Computed values

compound; symmetry; case; measured; functional; E_form [eV atom⁻¹]
Ba₂Sc₂S₅; Ima2, #46; -; -; r²SCAN+rVV10; -2.3
ZrIrP; F-43m; -; -; r²SCAN; -1.1
HoBi; Fm-3m; -; formation enthalpy -224 kJ/mol (powder, 298 K, high-temperature direct synthesis calorimetry); r²SCAN+rVV10; -1.1
Yb3Ag4; Immm; -; -; r²SCAN; -0.3
Mg₂InTaO₆; R3, #146; -; -; r²SCAN; -2.8
CsCl-type YTl; Pm3̄m, #221; spin polarization neglected; -; r²SCAN; -0.5
IrTaTe4; C2/m; -; -; HSE06+D3; -0.5
Eu₂Co₃RuP₄; C222, #21; -; -; r²SCAN; -0.9
Cs2NiP2; Cmcm; -; -; PBE; -0.5
AgCu2TaSe4; P-42m; -; -; r²SCAN+rVV10; -0.5
CsH₄BO₄; I4̄, #82; -; -; PBE; -1.5
PbEuTi₂O₆; Cmmm, #65; -; -; r²SCAN; -3.0
FeCo₃Rh₄; Im3̄m, #229; -; -; r²SCAN; -0.1
NiAc₂TcO₆; P2₁/c, #14; -; -; r²SCAN+U; -2.8
Ba2NiTeO6; Fm-3m; -; -; r²SCAN+U; -2.2
KOH·3H2O; Cmm2; -; -; r²SCAN+rVV10; -1.2